DFT results

Within HSE06, tungsten oxytribromide (WOBr3) [C2/m, no. 12] is found to have a calculated band gap of 1.16 eV. LuBi2ScO6 [R3, no. 146] was studied in r2SCAN+D4, where its calculated band gap equals 3.49 eV. silver selenite (Ag2SeO3) [P31m, no. 157] was studied in HSE06, where its calculated band gap equals 2.71 eV. Experiment gives Ag2SeO3 (P21/c) a band gap of 3.72 eV (powder, diffuse reflectance). Within r2SCAN+rVV10, Rb6OTe2 [P-31m, no. 162] is found to have a calculated band gap of 1.27 eV. zinc nitride fluoride (Zn2NF) [Pmc21, no. 26] was studied in HSE06, where its calculated band gap equals 2.52 eV. When Zn2NF (phase not stated) is measured, the band gap is 2.8 eV. defect chalcopyrite zinc gallium selenide was studied in HSE06, where its calculated band gap equals 2.57 eV. When ZnGa2Se4 (I-4) is measured, the band gap is 2.2 eV (defect chalcopyrite, 298 K, approximate). Na2TaNbO6 [R3] was studied in DD-r2SCANH with spin-orbit coupling, where its calculated band gap equals 4.96 eV. Within HSE06, KCa4Ta3S12 [I-42d, no. 122] is found to have a calculated band gap of 3.32 eV. Within r2SCAN+D4, mercuric chloride (HgCl2) [R-3m, no. 166] is found to have a calculated band gap of 2.51 eV. Experiment gives HgCl2 (Pnma) an optical gap of 4.45 eV (300 K, optical absorption edge). Within HSE06, NaTlO [R3m, no. 160] is found to have a calculated band gap of 1.69 eV. SbSI [Pnma] was studied in an optimally tuned hybrid with spin-orbit coupling, where its calculated band gap equals 2.17 eV. Measurements on SbSI (Pnma) find an optical gap of 1.95 eV (paraelectric, 300 K, optical absorption edge). potassium tantalate (KTaO3) [Pm-3m, no. 221] was studied in r2SCAN, where its calculated band gap equals 2.62 eV. Experimentally, it has a band gap of 3.5 eV (n-type). Bi2Be2O5 [C2/c, no. 15] was studied in r2SCAN, where its calculated band gap equals 2.81 eV. Within r2SCAN, AgCdF3 [R3c, no. 161] is found to have a calculated band gap of 1.63 eV. KSrAs [Pnma, no. 62] was studied in r2SCAN+rVV10, where its calculated band gap equals 1.73 eV. Within HSE06, MgPd(SO4)2 [P21/c, no. 14] is found to have a calculated band gap of 3.23 eV. Within HSE06+D3, ScSeBr [Pmmn, no. 59] is found to have a calculated band gap of 2.25 eV. Within HSE06, KNaAl2Te4 [I-4, no. 82] is found to have a calculated band gap of 2.69 eV. Within HSE06, Ho6WO12 [R-3] (remark: 4f levels left out) is found to have a calculated band gap of 4.44 eV. lanthanum formate (La(HCO2)3) [R3m, no. 160] was studied in HSE06, where its calculated band gap equals 6.08 eV. Within r2SCAN, SrBO2(ClO2) [Cm, no. 8] is found to have a calculated band gap of 3.10 eV. Li2SbO(PO4) [P4/ncc, no. 130] was studied in HSE06, where its calculated band gap equals 5.11 eV. beta-selenium dioxide was studied in HSE06, where its calculated band gap equals 5.20 eV. Within HSE06, LiSiON [Pca21] is found to have a calculated band gap of 7.21 eV. Within r2SCAN, NiV3S6 [P-1, no. 2] is found to have a calculated band gap of 0.00 eV. ZrPtSn [F-43m] was studied in HSE06, where its calculated band gap equals 0.08 eV. Hg2Nb2O7 [Ima2, no. 46] was studied in HSE06, where its calculated band gap equals 2.08 eV. As measured, Hg2Nb2O7 (Fd-3m) has a band gap of 1.8 eV (n-type electrode). Within PBE, YBeBr [P-3m1, no. 164] is found to have a calculated band gap of 0.00 eV. Within HSE06, potassium tetratungstate (K2W4O13) [P6, no. 168] is found to have a calculated band gap of 3.52 eV. Zn2PCl [I-42d] was studied in r2SCAN+rVV10, where its calculated band gap equals 2.38 eV. barium azide (Ba(N3)2) [C2/m, no. 12] was studied in HSE06, where its calculated band gap equals 4.30 eV. RaBe2Cl6 [P-1, no. 2] was studied in r2SCAN+rVV10, where its calculated band gap equals 5.78 eV.